DFT results

InSbTe₃, neutral vacancy on the Te sublattice (next to 3 In and 3 Sb) in a sheet, 20-site supercell | PBE (remark: doubtful) | electron work function: 4.3 eV
orthorhombic GeS (Pnma, No. 62) | rev-vdW-DF2 | volume per atom: 21 A^3/atom; vs observed: volume 20.48 Å³/atom (diffraction)
Sr3GaN3 (P63/m) | HSE06@PBE | calculated min. direct gap: 1.631 eV
ordered Ta₀.₅Nb₀.₅WS₄, 2D slab | r²SCAN+SOC | near-Fermi-level density of states (DOS, window half-width ≈ 0.4 eV): 0.376 states/eV per atom
(010) orthorhombic Ta₂O₅ surface (Cmmm, No. 65), 6.5 Å thick | SevenNet-l3i5 (machine-learned potential) | surface energy per unit area: 0.7 J/m²
(112̄0) rhombohedral CdSnSeTe surface (R3m, No. 160), 8.5 Å thick | PBEsol | surface energy per unit area: 0.3 J/m²
orthorhombic CoNi₃Si₈ (Pmmm, No. 47) | LDA | near-Fermi-level density of states (DOS, window half-width ≈ 0.4 eV): 0.212 states/eV per atom
trigonal LiAg₂ (P3̄m1, No. 164) | rSCAN | near-Fermi-level density of states (DOS, window half-width ≈ 0.2 eV): 0.276 states/eV per atom | mean carrier speed at the Fermi energy: 11.50 10⁵ m/s
CdZn3S4 (P3m1), (11-20) surface, 9.8 Å film | r2SCAN | electron affinity: 3.8 eV
(001) orthorhombic Zr₂TiN₃ surface (Immm, No. 71), 9.4 Å thick | PBEsol | surface energy per unit area: 2.9 J/m²
(100) t-ZrO₂ surface, 10.8 Å thick | HSE06@PBE | electron affinity: 1.6 eV; vs observed: ZrO2 (phase not stated): electron affinity 2.07 eV
monoclinic ordered ScIn₀.₅Al₀.₅O₃ (Cm, No. 8) | PBEsol | ΔHf: -2.9 eV/atom